Relaxed structures from a DFT study of N on S's site in ZnS (F-43m)

They can include metastable forms and reference structures, such as a clean host or a free molecule. Learned potentials proposed many of the starting structures, and made any amorphous part.

A periodic cell (NS26Zn27, charge -1), relaxed in r2SCAN:
54
Lattice="-8.0852 0 8.0852 0 8.0852 8.0852 -8.0852 8.0852 0" pbc="T T T"
Zn -5.397 2.698 2.704
Zn -8.095 5.418 2.709
Zn -10.758 8.083 2.709
S -6.723 6.769 4.017
S -9.402 9.448 4.022
S -4.045 4.04 4.053
Zn -8.094 2.708 5.428
Zn -10.783 5.393 5.402
Zn -5.411 5.398 5.398
Zn -13.47 8.083 5.425
Zn -8.092 8.082 5.377
Zn -10.785 10.765 5.4
S -4.042 6.735 6.747
S -6.741 9.431 6.744
S -9.436 12.127 6.746
S -6.716 4.008 6.786
S -9.43 6.731 6.754
S -12.165 9.45 6.784
Zn -10.752 2.706 8.096
Zn -13.472 5.42 8.085
Zn -8.093 5.364 8.096
Zn -10.808 8.084 8.085
Zn -5.392 8.09 8.096
Zn -8.088 10.786 8.094
Zn -10.781 13.48 8.113
Zn -15.966 8.313 8.306
Zn -13.699 10.58 8.309
S -6.74 6.728 9.444
N -14.826 9.438 9.441
S -9.441 9.429 9.438
S -4.037 9.432 9.445
S -12.164 12.089 9.42
S -6.738 12.133 9.44
S -9.401 14.855 9.426
S -9.399 4.005 9.476
S -12.163 6.77 9.462
Zn -13.687 8.304 10.57
Zn -15.956 10.571 10.591
Zn -10.782 5.396 10.769
Zn -8.088 8.093 10.788
Zn -10.807 10.79 10.792
Zn -13.473 13.451 10.792
S -9.433 6.738 12.141
S -12.165 9.412 12.099
S -6.741 9.43 12.149
S -14.845 12.092 12.106
S -9.434 12.122 12.139
S -12.131 14.818 12.136
Zn -10.783 8.112 13.484
Zn -13.47 10.788 13.46
Zn -16.152 13.483 13.487
S -12.127 12.119 14.839
S -9.4 9.411 14.871
S -14.841 14.858 14.869

A periodic cell (NS26Zn27, charge +1), relaxed in r2SCAN:
54
Lattice="-8.0852 0 8.0852 0 8.0852 8.0852 -8.0852 8.0852 0" pbc="T T T"
Zn -10.779 8.084 2.74
Zn -2.875 5.574 2.944
Zn -5.165 7.865 2.966
Zn -7.828 10.524 3
S -4.004 3.966 4.014
S -6.785 6.749 4.033
S -9.444 9.383 4.169
Zn -5.341 5.391 5.327
Zn -10.779 5.395 5.39
Zn -13.489 8.111 5.441
Zn -8.104 8.05 5.515
Zn -10.811 10.759 5.518
Zn -5.355 10.804 5.514
Zn -8.062 13.509 5.518
S -6.711 4.051 6.54
S -4.038 6.73 6.698
S -9.453 6.674 6.829
S -6.719 9.41 6.787
S -9.442 12.133 6.794
S -12.249 9.471 6.873
Zn -7.969 5.31 8.001
Zn -2.722 5.417 8.121
Zn -10.782 8.144 8.082
Zn -5.363 8.06 8.111
Zn -8.084 10.778 8.106
Zn -5.447 13.48 8.08
Zn -8.111 0.357 8.189
Zn -5.758 2.715 8.197
N -7.463 2.062 9.116
S -8.754 3.357 9.128
S -12.121 6.724 9.438
S -6.729 6.681 9.418
S -3.989 9.42 9.418
S -12.239 12.113 9.394
S -6.745 12.13 9.446
S -9.426 14.926 9.398
S -9.441 9.435 9.45
Zn -8.045 8.089 10.72
Zn -5.391 10.745 10.717
Zn -10.823 10.836 10.703
Zn -8.136 13.518 10.703
Zn -13.469 13.477 10.823
S -9.475 12.168 12.048
S -9.357 6.698 12.105
S -6.714 9.408 12.082
S -12.143 9.482 12.124
S -12.144 14.835 12.177
S -14.778 12.139 12.253
Zn -8.105 10.803 13.328
Zn -10.781 8.039 13.414
S -9.445 9.406 14.623
S -12.067 12.146 14.914
S -14.861 14.944 14.953
Zn -10.703 10.667 16.082

A periodic cell (NS26Zn27, charge +3, atomic moments summing to 1.3 μB), relaxed in r2SCAN with forces of up to 0.40 eV/Å left:
54
Lattice="-8.0852 0 8.0852 0 8.0852 8.0852 -8.0852 8.0852 0" pbc="T T T"
Zn -2.92 5.619 2.968
Zn -5.181 7.879 2.968
Zn -8.141 10.844 3.489
S -4 3.97 4.029
S -6.806 6.764 4.032
S -9.529 9.33 4.248
Zn -5.348 5.414 5.304
Zn -10.765 5.388 5.377
Zn -8.078 8.04 5.545
Zn -5.334 10.786 5.536
Zn -10.846 10.781 5.563
Zn -8.088 13.56 5.579
S -6.731 4.046 6.533
S -4.061 6.751 6.695
S -9.462 6.663 6.832
S -12.213 9.401 6.835
S -6.732 9.432 6.798
S -9.447 12.136 6.803
Zn -7.801 5.528 7.869
Zn -2.836 10.507 7.86
Zn -5.494 2.755 8.003
Zn -2.741 5.433 8.079
Zn -10.76 8.129 8.122
Zn -5.373 8.088 8.099
Zn -8.094 10.788 8.134
Zn -5.431 13.455 8.125
N -7.359 1.961 8.83
S -8.446 3.052 9.239
S -12.133 6.737 9.443
S -12.237 12.114 9.391
S -9.44 14.915 9.406
S -6.722 6.707 9.454
S -9.446 9.442 9.459
S -4.008 9.423 9.459
S -6.755 12.136 9.459
Zn -8.089 8.108 10.743
Zn -10.823 10.833 10.703
Zn -5.418 10.79 10.746
Zn -8.136 13.517 10.714
Zn -13.445 13.495 10.802
Zn -10.807 16.142 10.813
S -9.487 12.171 12.04
S -9.362 6.693 12.118
S -6.718 9.407 12.08
S -12.156 9.501 12.119
S -12.132 14.815 12.167
S -14.724 12.235 12.342
Zn -8.116 10.807 13.264
Zn -10.8 8.05 13.388
Zn -5.404 8.098 13.469
S -9.444 9.418 14.624
S -12.06 12.164 14.914
S -14.795 14.914 14.932
Zn -8.169 8.18 16.104

A periodic cell (NS26Zn27, atomic moments summing to 0.8 μB), relaxed in r2SCAN:
54
Lattice="-8.0852 0 8.0852 0 8.0852 8.0852 -8.0852 8.0852 0" pbc="T T T"
Zn -5.396 2.698 2.704
Zn -8.093 5.415 2.708
Zn -10.763 8.092 2.707
S -6.724 6.763 4.02
S -9.398 9.446 4.014
S -4.046 4.035 4.051
Zn -8.093 2.706 5.428
Zn -10.783 5.398 5.403
Zn -5.406 5.398 5.4
Zn -13.474 8.092 5.423
Zn -8.089 8.092 5.377
Zn -10.783 10.779 5.398
S -9.43 6.737 6.749
S -4.045 6.732 6.75
S -6.74 9.429 6.744
S -9.435 12.12 6.749
S -6.717 4.002 6.787
S -12.167 9.449 6.786
Zn -10.755 2.704 8.09
Zn -13.472 5.417 8.089
Zn -8.091 5.375 8.094
Zn -10.805 8.09 8.091
Zn -5.393 8.094 8.097
Zn -8.085 10.785 8.098
Zn -10.785 13.483 8.109
Zn -15.965 8.301 8.305
Zn -13.698 10.594 8.315
S -6.74 6.729 9.443
N -14.825 9.426 9.446
S -9.441 9.427 9.442
S -4.039 9.43 9.443
S -12.168 12.086 9.425
S -6.737 12.129 9.442
S -9.403 14.851 9.427
S -9.396 4 9.467
S -12.163 6.766 9.461
Zn -13.686 8.298 10.585
Zn -15.955 10.593 10.577
Zn -10.781 5.4 10.778
Zn -8.086 8.095 10.789
Zn -10.806 10.79 10.795
Zn -13.475 13.464 10.792
S -9.433 6.734 12.138
S -12.164 9.407 12.102
S -6.74 9.427 12.148
S -14.843 12.088 12.1
S -9.437 12.122 12.141
S -12.13 14.82 12.138
Zn -10.783 8.108 13.484
Zn -13.473 10.789 13.461
Zn -16.159 13.484 13.483
S -12.129 12.118 14.834
S -9.397 9.401 14.869
S -14.843 14.852 14.866

A periodic cell (NS26Zn27, charge +2, atomic moments summing to 0.7 μB), relaxed in r2SCAN with forces of up to 0.12 eV/Å left:
54
Lattice="-8.0852 0 8.0852 0 8.0852 8.0852 -8.0852 8.0852 0" pbc="T T T"
Zn -2.939 5.632 2.973
Zn -5.186 7.88 2.972
Zn -8.175 10.884 3.32
S -4.007 3.973 4.023
S -6.809 6.761 4.026
S -9.509 9.356 4.222
Zn -5.363 5.412 5.309
Zn -5.391 0.01 5.4
Zn -10.767 5.383 5.413
Zn -8.085 8.038 5.542
Zn -5.331 10.782 5.546
Zn -10.849 10.776 5.56
Zn -8.075 13.547 5.557
S -6.715 4.049 6.531
S -4.06 6.744 6.69
S -6.734 9.428 6.798
S -9.447 12.141 6.796
S -9.435 6.651 6.854
S -12.219 9.419 6.853
Zn -7.89 5.352 8
Zn -2.642 10.583 8.007
Zn -8.117 0.209 8.063
Zn -5.592 2.717 8.092
Zn -2.734 5.436 8.1
Zn -10.755 8.121 8.105
Zn -5.379 8.072 8.105
Zn -8.095 10.787 8.124
Zn -5.425 13.452 8.1
N -7.381 1.981 8.763
S -8.551 3.136 9.123
S -12.148 6.748 9.44
S -6.728 6.696 9.446
S -4.011 9.416 9.441
S -12.228 12.12 9.393
S -6.747 12.133 9.45
S -9.426 14.927 9.389
S -9.444 9.437 9.457
Zn -8.069 8.099 10.737
Zn -10.813 10.839 10.709
Zn -5.406 10.763 10.732
Zn -8.138 13.515 10.7
Zn -13.442 13.5 10.807
Zn -10.797 16.151 10.803
S -9.366 6.691 12.111
S -6.712 9.402 12.085
S -12.158 9.501 12.111
S -9.478 12.177 12.05
S -12.115 14.815 12.179
S -14.733 12.203 12.312
Zn -8.11 10.802 13.297
Zn -10.814 8.048 13.388
S -9.455 9.402 14.597
S -12.035 12.127 14.944
S -14.81 14.917 14.934

A periodic cell (NS26Zn27, charge +2, atomic moments summing to 0.7 μB), relaxed in r2SCAN with forces of up to 0.23 eV/Å left:
54
Lattice="-8.0852 0 8.0852 0 8.0852 8.0852 -8.0852 8.0852 0" pbc="T T T"
Zn -2.893 5.585 2.957
Zn -5.154 7.847 2.984
Zn -7.906 10.63 3.083
S -4.008 3.959 4.014
S -6.793 6.737 4.033
S -9.453 9.374 4.15
Zn -5.343 5.387 5.326
Zn -10.778 5.394 5.4
Zn -13.502 8.112 5.454
Zn -8.09 8.054 5.513
Zn -10.816 10.774 5.524
Zn -5.358 10.792 5.521
Zn -8.078 13.52 5.53
S -6.724 4.039 6.56
S -4.04 6.73 6.687
S -9.445 6.681 6.831
S -6.73 9.417 6.793
S -9.437 12.124 6.79
S -12.239 9.46 6.875
Zn -7.875 5.445 7.976
Zn -2.709 10.611 7.983
Zn -2.718 5.416 8.085
Zn -10.781 8.139 8.101
Zn -5.349 8.08 8.086
Zn -8.086 10.784 8.123
Zn -5.447 13.473 8.09
Zn -8.175 0.257 8.154
Zn -5.636 2.761 8.176
N -7.512 2.083 9.025
S -8.697 3.289 9.032
S -12.128 6.717 9.442
S -6.691 6.714 9.444
S -4.003 9.407 9.443
S -12.207 12.118 9.413
S -6.747 12.135 9.45
S -9.437 14.897 9.41
S -9.439 9.431 9.45
Zn -8.054 8.098 10.723
Zn -10.798 10.824 10.723
Zn -5.408 10.754 10.719
Zn -8.14 13.495 10.718
Zn -13.427 13.501 10.822
Zn -10.798 16.143 10.822
S -9.353 6.69 12.1
S -6.709 9.399 12.089
S -12.148 9.488 12.121
S -9.479 12.162 12.076
S -14.758 12.162 12.242
S -12.14 14.841 12.204
Zn -8.108 10.781 13.306
Zn -10.787 8.037 13.398
S -9.459 9.406 14.627
S -12.071 12.139 14.91
S -14.863 14.934 14.962

A periodic cell (NS63Zn64, charge -1), relaxed in r2SCAN:
128
Lattice="-10.7802 0 10.7802 0 10.7802 10.7802 -10.7802 10.7802 0" pbc="T T T"
Zn -5.381 2.69 2.689
Zn -8.091 5.401 2.689
Zn -10.782 8.124 2.697
Zn -13.439 10.78 2.697
S -4.04 4.038 4.04
S -6.741 6.739 4.04
S -9.413 9.477 3.998
S -12.082 12.146 3.998
Zn -8.091 2.69 5.4
Zn -10.78 5.392 5.392
Zn -5.392 5.39 5.388
Zn -13.473 8.087 5.389
Zn -8.103 8.118 5.358
Zn -16.168 10.78 5.392
Zn -10.781 10.78 5.354
Zn -13.444 13.46 5.359
S -6.739 4.038 6.739
S -9.425 6.735 6.738
S -4.042 6.737 6.738
S -12.124 9.434 6.735
S -6.741 9.435 6.735
S -14.822 12.133 6.737
S -9.432 12.126 6.727
S -12.124 14.818 6.736
Zn -10.78 2.699 8.124
Zn -13.473 5.387 8.088
Zn -8.101 5.36 8.116
Zn -16.172 8.087 8.088
Zn -10.78 8.084 8.083
Zn -5.392 8.089 8.087
Zn -18.863 10.78 8.121
Zn -13.477 10.78 8.083
Zn -8.09 10.786 8.077
Zn -16.201 13.459 8.116
Zn -10.774 13.47 8.076
Zn -13.473 16.17 8.087
S -12.124 6.733 9.436
S -6.74 6.735 9.436
S -14.824 9.434 9.436
S -9.43 9.432 9.434
S -4.04 9.435 9.437
S -12.126 12.129 9.434
S -6.739 12.124 9.435
S -14.824 14.818 9.436
S -9.435 14.82 9.434
S -12.124 17.519 9.436
S -9.411 3.996 9.479
S -17.561 12.147 9.477
Zn -13.437 2.7 10.781
Zn -16.168 5.393 10.78
Zn -10.782 5.355 10.779
Zn -18.864 8.125 10.778
Zn -13.477 8.084 10.78
Zn -8.091 8.078 10.786
Zn -16.207 10.781 10.777
Zn -10.781 10.78 10.779
Zn -5.381 10.787 10.786
Zn -13.484 13.47 10.786
Zn -8.084 13.477 10.78
Zn -16.201 16.141 10.797
Zn -10.774 16.181 10.786
Zn -13.443 18.898 10.797
Zn -21.344 11.001 10.997
Zn -19.084 13.259 10.998
S -12.081 3.998 12.15
S -14.823 6.737 12.136
S -9.432 6.725 12.128
S -12.126 9.432 12.13
S -6.738 9.432 12.127
S -17.563 9.478 12.147
N -20.212 12.126 12.128
S -14.835 12.126 12.128
S -9.432 12.126 12.128
S -4.03 12.127 12.128
S -17.563 14.777 12.107
S -12.126 14.82 12.125
S -6.739 14.82 12.131
S -14.822 17.516 12.121
S -9.432 17.53 12.128
S -12.083 20.257 12.109
Zn -19.082 10.999 13.258
Zn -21.342 13.26 13.258
Zn -13.445 5.362 13.459
Zn -16.203 8.119 13.458
Zn -10.775 8.077 13.47
Zn -13.484 10.787 13.469
Zn -8.084 10.78 13.477
Zn -16.207 13.479 13.476
Zn -10.781 13.477 13.476
Zn -18.864 16.135 13.476
Zn -13.477 16.172 13.476
Zn -16.168 18.864 13.476
S -12.124 6.735 14.821
S -14.824 9.435 14.819
S -9.434 9.432 14.822
S -17.563 12.106 14.777
S -12.125 12.124 14.821
S -6.738 12.129 14.822
S -20.233 14.776 14.777
S -14.825 14.818 14.82
S -9.429 14.82 14.822
S -17.52 17.513 14.82
S -12.124 17.519 14.82
S -14.819 20.214 14.821
Zn -16.202 10.8 16.138
Zn -18.864 13.477 16.133
Zn -21.543 16.14 16.14
Zn -13.473 8.089 16.168
Zn -10.774 10.787 16.179
Zn -13.477 13.475 16.172
Zn -16.172 16.168 16.169
Zn -18.865 18.864 16.172
S -12.124 9.435 17.52
S -14.822 12.118 17.519
S -9.433 12.126 17.531
S -17.521 14.817 17.515
S -12.123 14.817 17.521
S -20.22 17.516 17.518
S -14.822 17.515 17.519
S -17.52 20.214 17.52
Zn -13.442 10.799 18.898
Zn -16.169 13.475 18.864
Zn -18.865 16.172 18.864
Zn -21.542 18.898 18.897
S -14.82 14.817 20.217
S -17.521 17.519 20.217
S -12.08 12.107 20.261
S -20.232 20.258 20.257

A periodic cell (NS63Zn64, charge +1), relaxed in r2SCAN:
128
Lattice="-10.7802 0 10.7802 0 10.7802 10.7802 -10.7802 10.7802 0" pbc="T T T"
Zn -8.081 5.382 2.703
Zn -5.352 8.047 2.702
Zn -13.462 10.757 2.738
Zn -2.927 5.623 3
Zn -10.505 13.201 2.975
Zn -7.761 10.457 3.051
S -4.003 3.965 4.066
S -6.703 6.708 4.051
S -9.457 9.413 4.088
S -12.104 12.064 4.144
Zn -5.365 5.347 5.412
Zn -8.061 8.042 5.413
Zn -13.477 8.078 5.411
Zn -2.652 8.063 5.413
Zn -16.172 10.777 5.434
Zn -5.346 10.756 5.415
Zn -10.777 10.741 5.523
Zn -13.442 13.437 5.49
Zn -8.047 13.474 5.522
Zn -10.743 16.139 5.489
S -6.694 3.996 6.716
S -9.43 6.733 6.721
S -4.01 6.704 6.736
S -6.717 9.41 6.739
S -12.135 9.384 6.81
S -14.848 12.12 6.812
S -9.404 12.098 6.808
S -12.117 14.811 6.804
Zn -7.999 5.414 7.996
Zn -2.721 10.693 7.998
Zn -10.764 8.037 8.131
Zn -16.171 8.087 8.108
Zn -5.366 8.06 8.086
Zn -8.043 10.739 8.133
Zn -18.881 10.797 8.149
Zn -13.483 10.765 8.131
Zn -10.761 13.456 8.146
Zn -5.342 13.459 8.132
Zn -13.474 16.169 8.145
Zn -8.07 16.177 8.131
Zn -16.232 13.449 8.185
Zn -10.754 18.928 8.186
S -9.375 4.057 9.231
S -6.718 6.72 9.424
S -4.028 9.41 9.425
S -12.108 6.67 9.484
S -14.839 9.425 9.485
S -9.414 9.396 9.458
S -12.126 12.111 9.465
S -6.703 12.108 9.459
S -14.833 14.807 9.473
S -9.418 14.819 9.466
S -12.114 17.526 9.473
S -17.647 12.172 9.572
Zn -10.646 5.306 10.679
Zn -8.068 8.043 10.796
Zn -13.429 8.094 10.78
Zn -16.187 10.834 10.785
Zn -10.758 10.772 10.789
Zn -5.348 10.762 10.797
Zn -13.469 13.473 10.808
Zn -8.077 13.452 10.789
Zn -16.203 16.141 10.812
Zn -5.399 16.124 10.781
Zn -10.779 16.163 10.808
Zn -13.446 18.897 10.812
Zn -8.139 18.881 10.785
Zn -10.802 0.359 10.885
Zn -8.448 2.716 10.887
N -10.163 2.074 11.81
S -11.458 3.369 11.791
S -14.786 6.699 12.119
S -9.425 6.674 12.129
S -17.49 9.402 12.138
S -12.11 9.421 12.146
S -6.714 9.407 12.126
S -9.416 12.109 12.142
S -3.98 12.118 12.13
S -17.614 14.769 12.119
S -6.728 14.803 12.145
S -14.827 17.52 12.131
S -12.076 20.306 12.121
S -14.824 12.126 12.154
S -12.124 14.817 12.152
S -9.432 17.516 12.154
Zn -10.74 8.071 13.445
Zn -5.375 13.436 13.444
Zn -16.189 13.501 13.444
Zn -10.806 18.882 13.444
Zn -13.467 10.777 13.483
Zn -8.06 10.755 13.471
Zn -10.77 13.466 13.479
Zn -18.841 16.158 13.517
Zn -13.483 16.177 13.477
Zn -16.163 18.859 13.502
S -12.053 6.699 14.849
S -14.795 9.397 14.831
S -9.412 9.4 14.815
S -12.12 12.113 14.824
S -6.706 12.105 14.815
S -14.846 14.825 14.812
S -9.419 14.814 14.824
S -12.133 17.539 14.812
S -17.5 12.152 14.871
S -20.152 14.8 14.924
S -17.516 17.517 14.859
S -14.824 20.21 14.859
Zn -10.757 10.761 16.15
Zn -13.483 13.474 16.136
Zn -8.065 13.452 16.149
Zn -10.779 16.178 16.136
Zn -16.163 16.172 16.192
Zn -18.862 18.867 16.214
S -12.082 9.389 17.499
S -14.82 12.124 17.502
S -9.403 12.098 17.483
S -12.148 14.842 17.463
S -14.822 17.515 17.547
S -17.471 14.828 17.591
S -20.207 17.541 17.593
S -17.531 20.223 17.57
Zn -10.783 13.478 18.755
Zn -13.463 16.159 18.862
S -12.144 12.068 20.01
S -14.758 14.802 20.264
S -17.512 17.531 20.264
S -20.257 20.34 20.351
Zn -13.394 13.339 21.458

A periodic cell (NS63Zn64, atomic moments summing to 0.8 μB), relaxed in r2SCAN:
128
Lattice="-10.7802 0 10.7802 0 10.7802 10.7802 -10.7802 10.7802 0" pbc="T T T"
Zn -8.089 5.397 2.691
Zn -10.781 8.117 2.696
Zn -13.445 10.781 2.694
S -4.038 4.035 4.04
S -6.74 6.736 4.041
S -9.414 9.474 3.999
S -12.076 12.14 3.993
Zn -5.389 0.002 5.39
Zn -10.779 5.392 5.392
Zn -5.391 5.39 5.389
Zn -13.475 8.086 5.39
Zn -8.098 8.115 5.362
Zn -10.779 10.78 5.361
Zn -13.443 13.464 5.359
S -6.74 4.035 6.742
S -9.425 6.735 6.739
S -4.042 6.733 6.738
S -12.125 9.434 6.734
S -6.739 9.432 6.737
S -14.823 12.132 6.738
S -9.431 12.126 6.729
S -12.124 14.816 6.734
Zn -10.784 2.697 8.119
Zn -13.472 5.387 8.089
Zn -8.1 5.364 8.115
Zn -2.694 5.391 8.086
Zn -16.171 8.087 8.086
Zn -10.779 8.086 8.084
Zn -5.391 8.088 8.086
Zn -18.866 10.781 8.116
Zn -13.476 10.782 8.085
Zn -8.088 10.785 8.079
Zn -16.202 13.464 8.117
Zn -10.775 13.472 8.079
S -12.124 6.734 9.436
S -6.74 6.731 9.437
S -14.826 9.434 9.435
S -9.431 9.431 9.434
S -4.04 9.432 9.436
S -12.127 12.127 9.433
S -6.738 12.125 9.434
S -14.827 14.816 9.437
S -9.434 14.82 9.433
S -12.125 17.516 9.436
S -9.415 3.994 9.482
S -17.568 12.141 9.484
Zn -13.441 2.697 10.777
Zn -16.169 5.392 10.781
Zn -10.782 5.367 10.779
Zn -18.864 8.118 10.78
Zn -13.476 8.086 10.782
Zn -8.088 8.081 10.784
Zn -16.2 10.781 10.781
Zn -10.781 10.781 10.78
Zn -5.383 10.786 10.784
Zn -13.482 13.471 10.786
Zn -8.084 13.478 10.78
Zn -16.2 16.144 10.796
Zn -10.775 16.178 10.785
Zn -13.446 18.896 10.793
Zn -21.348 10.992 10.992
Zn -19.085 13.275 10.999
S -12.077 3.993 12.146
S -14.821 6.735 12.135
S -9.432 6.727 12.128
S -12.127 9.431 12.13
S -6.738 9.431 12.127
S -17.562 9.475 12.147
N -20.212 12.115 12.129
S -14.833 12.126 12.129
S -9.432 12.126 12.128
S -4.031 12.126 12.127
S -17.566 14.774 12.112
S -12.127 14.82 12.126
S -6.737 14.82 12.131
S -14.823 17.516 12.122
S -9.432 17.526 12.128
S -12.082 20.255 12.11
Zn -19.077 10.991 13.265
Zn -21.34 13.275 13.26
Zn -13.445 5.364 13.461
Zn -16.198 8.115 13.463
Zn -10.777 8.081 13.472
Zn -5.388 8.086 13.474
Zn -13.482 10.786 13.472
Zn -8.085 10.781 13.476
Zn -16.202 13.477 13.479
Zn -10.781 13.477 13.476
Zn -5.383 13.471 13.47
Zn -18.863 16.148 13.477
Zn -13.476 16.172 13.475
S -12.124 6.731 14.821
S -14.824 9.432 14.821
S -9.434 9.431 14.823
S -17.564 12.104 14.777
S -12.126 12.124 14.822
S -6.738 12.128 14.823
S -20.228 14.774 14.776
S -14.825 14.818 14.821
S -9.43 14.82 14.823
S -17.52 17.515 14.821
S -12.126 17.52 14.822
S -14.818 20.214 14.821
Zn -16.199 10.797 16.142
Zn -18.861 13.476 16.139
Zn -21.545 16.144 16.142
Zn -13.474 8.088 16.17
Zn -8.086 8.086 16.172
Zn -10.776 10.786 16.177
Zn -13.476 13.475 16.172
Zn -8.091 13.471 16.178
Zn -16.173 16.168 16.168
S -12.124 9.432 17.52
S -14.822 12.118 17.519
S -9.433 12.125 17.531
S -17.52 14.818 17.516
S -12.124 14.818 17.522
S -20.219 17.516 17.518
S -14.822 17.513 17.519
S -17.519 20.214 17.522
Zn -13.446 10.796 18.895
Zn -16.168 13.475 18.864
Zn -18.865 16.172 18.864
Zn -21.548 18.895 18.894
S -14.819 14.818 20.218
S -17.519 17.52 20.215
S -12.08 12.104 20.261
S -20.231 20.255 20.258

A periodic cell (NS63Zn64, charge +2, atomic moments summing to 0.7 μB), relaxed in r2SCAN with forces of up to 0.10 eV/Å left:
128
Lattice="-10.7802 0 10.7802 0 10.7802 10.7802 -10.7802 10.7802 0" pbc="T T T"
Zn -8.084 5.38 2.707
Zn -5.38 8.077 2.698
Zn -7.776 10.474 3.043
Zn -3.004 5.694 3.058
Zn -10.868 13.566 3.24
S -6.721 6.729 4.05
S -4.019 3.978 4.063
S -9.466 9.423 4.079
S -12.174 12.045 4.186
Zn -5.39 5.37 5.409
Zn -13.473 8.068 5.421
Zn -8.075 8.055 5.422
Zn -16.172 10.771 5.43
Zn -5.358 10.771 5.423
Zn -10.755 10.73 5.539
Zn -13.502 13.462 5.538
Zn -8.031 13.453 5.539
Zn -10.761 16.2 5.539
S -6.701 4.002 6.718
S -9.443 6.738 6.722
S -4.021 6.715 6.735
S -6.721 9.416 6.742
S -12.134 9.383 6.813
S -14.859 12.109 6.824
S -9.412 12.108 6.813
S -12.118 14.815 6.809
Zn -7.997 5.438 7.984
Zn -2.744 10.692 7.985
Zn -13.451 5.368 8.09
Zn -10.765 8.04 8.141
Zn -16.163 8.082 8.118
Zn -5.37 8.064 8.086
Zn -8.045 10.744 8.136
Zn -18.863 10.78 8.115
Zn -13.471 10.768 8.138
Zn -5.343 13.464 8.14
Zn -13.483 16.179 8.147
Zn -8.069 16.169 8.136
Zn -16.216 13.467 8.177
Zn -10.765 13.462 8.16
Zn -10.77 18.914 8.177
S -9.367 4.054 9.216
S -6.721 6.725 9.432
S -4.033 9.415 9.431
S -12.103 6.658 9.507
S -14.818 9.418 9.478
S -9.422 9.41 9.462
S -17.597 12.133 9.534
S -12.122 12.113 9.472
S -6.713 12.119 9.461
S -14.829 14.811 9.476
S -9.417 14.819 9.47
S -12.117 17.525 9.474
Zn -10.556 5.366 10.658
Zn -2.668 13.251 10.658
Zn -10.814 0.183 10.773
Zn -8.265 2.728 10.778
Zn -13.427 8.094 10.792
Zn -8.051 8.079 10.784
Zn -5.382 10.75 10.783
Zn -16.152 10.81 10.796
Zn -10.757 10.783 10.801
Zn -13.462 13.477 10.809
Zn -8.084 13.457 10.798
Zn -5.399 16.119 10.789
Zn -16.189 16.152 10.807
Zn -10.78 16.16 10.808
Zn -8.115 18.848 10.795
Zn -13.455 18.888 10.807
N -10.076 1.989 11.463
S -11.255 3.163 11.76
S -14.807 6.717 12.123
S -9.41 6.7 12.137
S -17.515 9.427 12.131
S -12.11 9.425 12.146
S -6.717 9.413 12.141
S -9.419 12.118 12.15
S -4.007 12.106 12.136
S -17.599 14.775 12.123
S -6.731 14.805 12.146
S -14.826 17.523 12.135
S -12.079 20.295 12.123
S -14.817 12.126 12.153
S -12.123 14.82 12.151
S -9.431 17.511 12.152
Zn -16.172 13.494 13.448
Zn -10.797 18.867 13.448
Zn -10.741 8.096 13.454
Zn -13.462 10.782 13.487
Zn -8.068 10.769 13.475
Zn -5.396 13.441 13.454
Zn -10.774 13.471 13.481
Zn -18.819 16.19 13.496
Zn -13.479 16.176 13.476
Zn -16.16 18.86 13.503
Zn -13.494 21.518 13.495
S -12.062 6.714 14.844
S -14.814 9.417 14.83
S -9.403 9.406 14.821
S -12.117 12.117 14.828
S -6.706 12.101 14.822
S -14.845 14.829 14.81
S -9.422 14.813 14.827
S -12.135 17.541 14.81
S -17.506 12.162 14.862
S -17.503 17.515 14.865
S -14.818 20.202 14.865
S -20.127 14.868 14.967
Zn -10.757 10.764 16.147
Zn -13.484 13.476 16.129
Zn -8.067 13.454 16.145
Zn -10.78 16.182 16.128
Zn -13.455 8.086 16.19
Zn -16.147 16.173 16.201
Zn -18.851 18.871 16.207
S -12.088 9.396 17.498
S -14.823 12.138 17.503
S -9.399 12.095 17.486
S -12.148 14.844 17.456
S -17.466 14.832 17.592
S -14.809 17.508 17.565
S -20.19 17.556 17.605
S -17.511 20.207 17.564
Zn -10.783 13.479 18.718
S -12.142 12.062 19.993
S -14.742 14.797 20.287
S -17.501 17.515 20.258
S -20.218 20.292 20.314

A periodic cell (NS26Zn27, charge +2, net moment 1 μB), relaxed in HSE06 with forces of up to 0.15 eV/Å left:
54
Lattice="-8.0852 0 8.0852 0 8.0852 8.0852 -8.0852 8.0852 0" pbc="T T T"
Zn -2.936 5.627 2.972
Zn -5.191 7.886 2.968
Zn -8.177 10.888 3.316
S -4.012 3.967 4.027
S -6.812 6.762 4.031
S -9.515 9.359 4.221
Zn -5.365 5.409 5.311
Zn -10.767 5.385 5.411
Zn -13.478 8.097 5.412
Zn -8.088 8.04 5.541
Zn -10.851 10.78 5.565
Zn -5.332 10.781 5.553
Zn -8.079 13.547 5.56
S -6.718 4.042 6.53
S -4.053 6.739 6.682
S -6.731 9.42 6.804
S -9.454 12.148 6.799
S -9.428 6.645 6.856
S -12.227 9.436 6.859
Zn -7.875 5.358 8.004
Zn -2.652 10.573 8.009
Zn -8.126 0.197 8.063
Zn -5.589 2.731 8.097
Zn -2.735 5.438 8.099
Zn -10.757 8.124 8.094
Zn -5.366 8.062 8.101
Zn -8.097 10.791 8.114
Zn -5.424 13.449 8.092
N -7.387 1.981 8.756
S -8.554 3.137 9.107
S -12.145 6.747 9.432
S -9.443 9.439 9.448
S -12.218 12.118 9.388
S -6.751 12.136 9.444
S -9.423 14.918 9.386
S -6.718 6.707 9.453
S -4.015 9.409 9.45
Zn -8.067 8.104 10.739
Zn -10.814 10.834 10.708
Zn -5.41 10.763 10.732
Zn -8.137 13.513 10.705
Zn -13.438 13.493 10.803
Zn -10.792 16.144 10.803
S -9.484 12.176 12.05
S -9.364 6.698 12.115
S -6.707 9.4 12.089
S -12.158 9.506 12.118
S -12.123 14.819 12.178
S -14.73 12.208 12.317
Zn -8.109 10.802 13.292
Zn -10.811 8.053 13.392
S -9.45 9.409 14.6
S -12.028 12.124 14.943
S -14.817 14.914 14.936
